DFT results

Calculations on Ba3Ge2O4Te3 [R3m, No. 160] with HSE06 yield a calculated electronic band gap of 2.10 eV. In experiments on it, the band gap is 2.08 eV (trigonal).

Calculations on CsSbSe2 [P2_1/c, No. 14] with r2SCAN+rVV10 yield a calculated electronic band gap of 1.51 eV.

Calculations on NaMgPO4 [P21] with HSE06 yield a calculated electronic band gap of 6.38 eV.

Calculations on sodium indium bromide (Na4InBr5) [I4/m, No. 87] with HSE06 yield a calculated electronic band gap of 3.23 eV.

Calculations on aluminum tin tantalum oxide (AlSn2TaO8) [P2, No. 3] with HSE06 yield a calculated electronic band gap of 4.94 eV.

With HSE06 with spin-orbit coupling, we obtain for lanthanum silver cadmium phosphide (LaAgCdP2) [P3m1, No. 156] a calculated electronic band gap of 1.13 eV.

Calculations on radium hafnium oxide (Ra2HfO4) [I4/mmm, No. 139] with HSE06 yield a calculated electronic band gap of 4.79 eV.

Calculations on cubic perovskite CsHgF3 [Pm-3m] with HSE06 yield a calculated electronic band gap of 2.43 eV.

With HSE06+D3, we obtain for ClLaTe [P4/nmm, No. 129] a calculated electronic band gap of 1.04 eV.

With BEEF-vdW, we obtain for AgBa2PF2 [P63/mmc] a calculated electronic band gap of 0.87 eV.

With HSE06, we obtain for BiPS4 [P-1, No. 2] a calculated electronic band gap of 2.74 eV.

Calculations on Al3PS3 [Cm, No. 8] with HSE06 yield a calculated electronic band gap of 2.21 eV.

Calculations on silver indium telluride (AgIn5Te8) [P-42m, No. 111] with HSE06 yield a calculated electronic band gap of 1.10 eV. When it is measured, the band gap is 1.11 eV (optical).

Calculations on CsKSc2O4 [Pm] with r2SCAN yield a calculated electronic band gap of 3.63 eV.

Calculations on Cu3Ga7S12 [P-4] with DD-r2SCANH with spin-orbit coupling yield a calculated electronic band gap of 2.36 eV.

Calculations on B2 NiZn with r2SCAN yield a calculated electronic band gap of 0.00 eV.